DFT results

- tetragonal ZrSn$_2$GeO$_8$ in No. 82: PBEsol0 calculated E$_{gap}$ 4.92 eV
- hexagonal TaTi$_2$N$_3$ in No. 186: r2SCAN DOS within ~0.4 eV of E$_F$ 0.462 states/eV per atom
- monoclinic CaSe$_3$ in No. 7: MS-PBEl m$_e$* 0.25 mₑ
- rhombohedral HgGeF$_6$ in No. 148: HSE06 calculated E$_{gap}$ 4.88 eV
- tetragonal MgAs$_2$ in No. 98, pressure: 2 GPa: mBEEF calculated E$_{gap}$ 1.48 eV
- rhombohedral Cs$_3$RhF$_6$ in No. 148: PBEsol low-frequency dielectric constant 7.5
- Hf2S in P63/mmc: AM05 volume per atom 18.8 Å³ per atom
- rhombohedral LiLaNI in No. 160, in the LiLaNBr lattice: r2SCAN calculated lowest direct bandgap 2.413 eV
- anatase TiO2 in I41/amd, -0.8% biaxial strain in the (001) plane: GFN1-xTB (tight binding) calculated E$_{gap}$ 1.73 eV; vs experimental value: unstrained TiO2 (anatase, I41/amd): band gap 3.2 eV
- tetragonal LaPdPb$_2$Si in No. 107, in the LaPdGe$_2$Si lattice: PBEsol (remark: without LO-TO splitting) highest Γ-point phonon frequency 508 cm^-1
- rhombohedral Sc$_3$In$_3$ZrSe$_8$ in No. 166: PET-OMAD-S+D3(BJ) (machine-learned potential) (remark: without LO-TO splitting) highest Γ-point phonon frequency 290 cm^-1
- cubic zirconium(IV) telluride in No. 227, in the TiTe$_2$ lattice: PBEsol DOS within ~0.4 eV of E$_F$ 0.359 states/eV per atom